DFT results

According to a hybrid's calculation of manganese's light (HSE06 ΔSCF on r2SCAN+U's structure, scaled to measurement), MgAl6O10 in Cm has an emission energy Eem of Mn²⁺ of 2.31 eV.